Compound  Space group  Case  Theory  Remark  Calculated bandgap energy [eV]  observed
Rh$_{2}$Ru  I4/mmm, No. 139  (001) slab, slab thickness = 22.7 Å  GGA-PBEsol  -  0.00  -
NbNi4  Imma  (001) surface, 6.1 Å film  HSE  -  0.00  -
SnCdPb$_{2}$Te$_{4}$  P4mm, No. 99  (110) slab, slab thickness = 12.6 Å  HSE  -  0.35  -
Ba2In2O5  C2/m  -  r2SCAN0  -  4.23  Ba2In2O5 (Ima2): optical gap 2.94 eV (at an unstated temperature, by diffuse reflectance spectroscopy, on a polycrystal)
LaCuIn2  Cmcm  (100) surface, 9.0 Å film  HSE  -  0.00  -
Bi$_{3}$SeS$_{3}$  P2$_{1}$/m, No. 11  (010) slab, slab thickness = 5.7 Å  HSE  -  0.00  -
Ir$_{2}$Ca$_{5}$SrO$_{12}$  P1, No. 1  -  sX-LDA  doubtful: the cells may be in different spin or electronic states, so their differences needn't come from the stated change  1.71  -
cubic AlPt$_{3}$  -  (311) slab, slab thickness = 7.0 Å  GGA-PBEsol  -  0.00  -
MnNaSi$_{2}$O$_{6}$ clinopyroxene  -  -  r2SCAN+rVV10  -  1.04  -
ZnHg$_{2}$Te$_{3}$  Cc, No. 9  (010) slab, slab thickness = 20.3 Å  N12  -  0.40  -
Sr7PbO8  Fm-3m  -  HSE  -  3.83  -
Cd$_{2}$MgS$_{3}$  Cmc2$_{1}$, No. 36  (100) slab, slab thickness = 12.2 Å  r²SCAN  -  2.69  -
Ge$_{2}$SnSiC$_{6}$  Cm, No. 8  -  GGA-PBEsol  -  0.00  -
CaSrGe  F-43m, No. 216  (110) slab, slab thickness = 10.4 Å  HSE  -  0.55  -
AlSCl  P3m1, No. 156  -  HSE06+D3  -  4.97  -
Pd5Sn2  Ibam  (010) surface, 12.5 Å film  r²SCAN  -  0.00  -
GaInAs$_{2}$  P-4m2, No. 115  (100) slab, slab thickness = 10.4 Å  HSE  -  1.31  Ga0.5In0.5As (alloy, F-43m): band gap 0.72 eV (polycrystal, 300 K, direct, n = 5e16 to 2.5e18 cm-3, photoconductivity)
Pb$_{5}$Se$_{5}$S  C2/m, No. 12  -  HSE  -  0.00  -
GaCoFeTa  F-43m, No. 216  -  WC  -  0.00  -
ULaAs$_{2}$  P4/mmm, No. 123  (110) slab, slab thickness = 5.9 Å  GGA-PBEsol  -  0.00  -
Hf2ZrNbN3  R3m  -  HSE  -  0.00  -
Cu2GeTe3  Imm2  (010) surface, 18.8 Å film  HSE  -  0.00  -
sodium monouranate (Na$_{2}$UO$_{4}$)  Pbam, No. 55  -  HSE  -  3.89  -
GaFeV$_{2}$  Ama2, No. 40  (110) slab, slab thickness = 9.3 Å  HSE  -  0.00  -